Computed values

compound  symmetry  case  functional  calculated band gap [eV]  experiment
Bi5SbSe9  -  sheet  HSE06+D3(BJ)  1.33  -
(110) rock-salt NaF surface  -  11.3 Å thick film  HSE06@PBE  6.98  bulk NaF (Fm-3m): band gap 11.5 eV (approximate)
Mo3Se5S  -  nanosheet  AM05  1.49  -
Al2SSe  -  nanosheet  HSE06+D3(BJ)  2.83  -
MgZn4O5  Cm  -  HSE06  2.82  Mg0.2Zn0.8O (wurtzite, P63mc): band gap 3.58 eV (film, 300 K, UV-Vis transmittance and reflectance)
(110) chalcopyrite CuGaSe2 surface  -  7.9 Å thick film  rVV10  1.01  bulk CuGaSe2 (chalcopyrite, I-42d): band gap 1.63 eV (298 K)
monoclinic Cd4SeTe3  Pm  -  HSE06@PBE  1.22  -
Al5P3As2  R3m  (11-20) surface, 7.9 Å film  HSEsol  1.88  -
orthorhombic GaAlN2  Pmn21  -  GGA-PBEsol  2.70  -
orthorhombic SnGeSe2  Pmc21  -  HSE06@PBE  1.08  -
TiO2-II  Pbcn  -  HSE03  3.76  TiO2 (Pbcn): band gap 3.18 eV (powder, nanostructure, valence-loss EELS and UV-VIS diffuse reflectance)
tetragonal ZrS  P4/nmm  -  LDA  0.00  ZrS (NaCl type, Fm-3m): band gap 0 eV (a metal, no gap)